Formula & Space group & System & Theory & Remark & Highest optical phonon frequency at Γ [cm^-1] & lab value \\
\hline
W2Se3S & - & sheet & r²SCAN & without LO-TO splitting & 395 & - \\
ordered Sn$_{0.5}$Si$_{0.5}$O$_{2}$ & F$\bar{4}$3m & - & GGA-PBEsol & without LO-TO splitting & 1080 & - \\
CuPt-ordered Ga2PAs & R3m & +1.5% uniaxial strain along [11-20], other dimensions held & GGA-PBE & without LO-TO splitting & 334 & - \\
ordered SnSe$_{0.5}$Te$_{0.5}$ & R$\bar{3}$m & on the lattice of Pb2SeTe & PET-OMAD-S (machine-learned potential) & without LO-TO splitting & 108 & - \\
ordered InP$_{0.5}$As$_{0.25}$Sb$_{0.25}$ & P$\bar{4}$m2 & at 2 GPa & GFN1-xTB (tight binding) & without LO-TO splitting & 349 & - \\
SnGeS2Se2 & Pm & +2.4% uniaxial strain along [001], other dimensions held & PBE+D3(BJ) & without LO-TO splitting & 320 & - \\
Sn$_{7}$Se$_{6}$Te & C2/m & - & PET-OMat-S (machine-learned potential) & without LO-TO splitting & 141 & - \\
ordered Mg$_{0.75}$Cd$_{0.25}$ & Pm$\bar{3}$m & - & GGA-PBEsol & without LO-TO splitting & 253 & - \\
ordered Si$_{0.5}$Ge$_{0.5}$ & P3m1 & -2% uniaxial strain along [0001] & GFN1-xTB (tight binding) & without LO-TO splitting & 436 & Si0.5Ge0.5 (diamond-type random alloy, Fd-3m): highest zone-centre phonon 490 cm⁻¹ (film, 300 K, Raman scattering) \\
TiSi$_{2}$O$_{6}$ & C2 & +2% biaxial strain in the (100) plane & GGA-PBEsol & without LO-TO splitting & 1111 & - \\
RuCoSi$_{4}$ & R$\bar{3}$m & - & MACE-MPA-0 (machine-learned potential) & doubtful: it relaxed to a cell whose proportions differ from the given one's by over 8%; without LO-TO splitting & 334 & - \\
ordered Zr$_{0.5}$Ti$_{0.5}$H & Pmm2 & - & PET-OMat-S (machine-learned potential) & without LO-TO splitting & 1383 & - \\